| Formula | Space group | Case | Theory | Remark | Result | expt. |
|---|---|---|---|---|---|---|
| WTa2 | P-3m1 | - | BLYP | - | volume per atom 18.0 Å3/atom | - |
| LiMgPdCd | F-43m | - | DFT-PBE | - | electronic density of states near the Fermi level (within about 0.2 eV) 0.365 states/eV per atom; average Fermi velocity 9.405 10⁵ m/s; Voigt–Reuss–Hill shear modulus 23.69 GPa; Young's modulus (Voigt–Reuss–Hill average) 63.53 GPa; c11 77.33 GPa; c12 61.08 GPa | - |
| AuGa2 | Fm-3m | - | LDA (VWN) | - | electronic density of states near the Fermi level (within about 0.2 eV) 0.312 states/eV per atom; average Fermi velocity 11.17 10⁵ m/s | - |
| HfNiSi | F4̄3m | - | DFT-r2SCAN | - | m_e* 0.67 mₑ | - |
| rock salt LaSe | - | - | DFT (LDA) | - | bulk modulus B 84 GPa | bulk modulus 74 GPa |
| wurtzite ZnTe | P63mc | at 6 GPa | DFT-r2SCAN | - | calculated smallest direct gap 2.167 eV | ZnTe (P63mc): band gap 2.3 eV (nanostructure, micro-photoluminescence of single nanowires at room temperature) |
| Ba3CdO4 | Pm-3m | - | PBE+D3 | doubtful: the cell and its end members may not have kept one structure | formation energy referenced to the Fm3̄m phases of CdO and BaO 128.0 meV/atom | - |
| Sr4Se3O | Pm-3m | - | HSE06@PBE | - | calculated energy gap 3.31 eV | - |
| Al₃BN₂P₂ | P4̄m2 | uniaxial ε_[001] = +2.4%, ε_⊥ = 0 | DFT-HSE06 | - | calculated smallest direct gap 1.134 eV | - |
| LaRu2Si2 | I4/mmm | - | DFT-r2SCAN | - | volume per atom 17.9 Å3/atom | - |
| rutile GeO₂ | - | - | DFT-r2SCAN | - | m_h* (harmonic average over directions) 1.279 mₑ | - |
| GaInN₃Sc | P3m1 | - | DFT (LDA) | - | calculated energy gap 1.54 eV | - |
| hcp Zn | - | - | DFT-PBE | doubtful | average Fermi velocity 13.77 10⁵ m/s | - |
| AgAlPtRu | F4̄3m | - | DFT-r2SCAN | - | enthalpy of formation -0.17 eV/atom | - |
| KLiSe | P4/nmm | +1.5% (110) biaxial strain | DFT-PBEsol | - | lattice parameter a 4.476 Å; c-axis lattice parameter 7.295 Å; mass density 2.842 g/cm3; nearest-neighbor distance averaged over all atoms 2.866 Å; smallest first-neighbour distance of potassium 3.303 Å; maximum distance from K to its first-shell neighbors 3.411 Å | unstrained KLiSe (P4/nmm): a = 4.517, c = 7.241 Å (diffraction) |
| cubic CZr | - | - | DFT-PBEsol | - | volume per atom 12.7 Å3/atom | volume 12.98 Å³/atom (298 K, diffraction) |